First-principles data

MACE-MPA-0+D3(BJ) (machine-learned potential) gives tetragonal BiOBr in P4/nmm a volume of 20.6 Å³ per atom. In the lab, BiOBr (P4/nmm) shows a volume of 20.64 Å³/atom (diffraction).
Stillinger-Weber (force field) gives ZnS in P6_3mc (-1% biaxial strain in the (0001) plane) a volume of 19.6 Å³ per atom. In the lab, unstrained ZnS (16-layer polytype, P63mc) shows a volume of 19.78 Å³/atom (diffraction).